At the DFT (PBE) level, Al4AsSb3 in P-43m shows an elastic constant C44 of 40.15 GPa. According to DFT-LDA, NaLiTe2 in P63/mmc (remark: doubtful) has a density of states within about 0.2 eV of the Fermi level of 0.114 states/eV per atom. According to DFT (PBE), ordered Ga0.25Al0.75P0.25Sb0.25As0.5 in #38 ((001) plane strained biaxially by +1.2%) has a volume of 24.7 Å³ per atom. According to PBE+U, MnI2O6 in #4 has a lattice constant a of 5.680 Å, a lattice constant b of 5.433 Å, a lattice constant c of 9.677 Å and a β of the conventional cell of 90.50 °. As measured, it has a = 11.247, b = 5.045, c = 11.246 Å (single crystal, single-crystal X-ray diffraction, on the paper's own axes).